Calculated properties

| Compound | Space group | System | measured | Functional | Result |
|---|---|---|---|---|---|
| TcMn4Os3 | P-6m2 | double counting: fixed, kelvin: 600 | - | PBEsol+DMFT at 600 K with a fixed double counting, paramagnetic | DMFT-calculated electronic gap of the paramagnet 0.0 eV; DMFT quasiparticle mass enhancement m*/m_b 2.10; linear specific-heat coefficient γ (DMFT, per f.u.) 41.2 mJ/(mol K²); maximum single-axis long-lived local moment of the paramagnetic phase from DMFT 1.30 μ_B; max. local √⟨m_z²⟩ (DMFT) 2.51 μ_B |
| NbFe6Ga5 | Cmmm | double counting: fixed, bands: pbesol, kelvin: 600 | - | PBEsol+DMFT at 600 K with a fixed double counting, paramagnetic | DMFT-calculated electronic gap of the paramagnet 0.0 eV; DMFT quasiparticle mass enhancement m*/m_b 2.00; linear specific-heat coefficient γ (DMFT, per f.u.) 76.8 mJ/(mol K²); maximum single-axis long-lived local moment of the paramagnetic phase from DMFT 0.90 μ_B; max. local √⟨m_z²⟩ (DMFT) 1.93 μ_B |
| Cr2CoP3 | Pnma, #62 | double counting: fixed, bands: pbesol, kelvin: 600 | - | PBEsol+DMFT at 600 K with a fixed double counting, paramagnetic | DMFT-calculated electronic gap of the paramagnet 0.0 eV; DMFT quasiparticle mass enhancement m*/m_b 1.76; linear specific-heat coefficient γ (DMFT, per f.u.) 24.2 mJ/(mol K²); maximum single-axis long-lived local moment of the paramagnetic phase from DMFT 0.81 μ_B; max. local √⟨m_z²⟩ (DMFT) 2.11 μ_B |
| Fe2Pd3CuAl6 | P-3m1 | double counting: fixed, bands: pbesol, kelvin: 600 | - | PBEsol+DMFT at 600 K with a fixed double counting, paramagnetic | DMFT-calculated electronic gap of the paramagnet 0.0 eV; DMFT quasiparticle mass enhancement m*/m_b 2.04; linear specific-heat coefficient γ (DMFT, per f.u.) 27.8 mJ/(mol K²); maximum single-axis long-lived local moment of the paramagnetic phase from DMFT 0.71 μ_B; max. local √⟨m_z²⟩ (DMFT) 1.77 μ_B |
| A15 trimolybdenum silicide | - | - | band gap 0 eV (a metal, no gap) | r²SCAN+DMFT at 600 K with a fixed double counting, paramagnetic | DMFT-calculated electronic gap of the paramagnet 0.0 eV; DMFT quasiparticle mass enhancement m*/m_b 1.10; max. local √⟨m_z²⟩ (DMFT) 1.73 μ_B; maximum single-axis long-lived local moment of the paramagnetic phase from DMFT 0.00 μ_B |
| Hf3Fe6H8 | I41/a | double counting: fixed, bands: r2scan, kelvin: 600 | - | r²SCAN+DMFT at 600 K with a fixed double counting, paramagnetic | DMFT-calculated electronic gap of the paramagnet 0.0 eV; maximum single-axis long-lived local moment of the paramagnetic phase from DMFT 0.81 μ_B; max. local √⟨m_z²⟩ (DMFT) 1.93 μ_B |
| MgFe2Ni3Sb3 | Imm2, #44 | double counting: fixed, bands: r2scan, kelvin: 600 | - | r²SCAN+DMFT at 600 K with a fixed double counting, paramagnetic | DMFT-calculated electronic gap of the paramagnet 0.0 eV; maximum single-axis long-lived local moment of the paramagnetic phase from DMFT 2.69 μ_B; max. local √⟨m_z²⟩ (DMFT) 2.86 μ_B |
| Fe3N2S | Imm2, #44 | j: 0.95, double counting: fixed, bands: pbesol, kelvin: 600 | - | PBEsol+DMFT at 600 K with J = 0.95 eV and a fixed double counting, paramagnetic | DMFT-calculated electronic gap of the paramagnet 0.0 eV; maximum single-axis long-lived local moment of the paramagnetic phase from DMFT 2.63 μ_B; max. local √⟨m_z²⟩ (DMFT) 2.98 μ_B |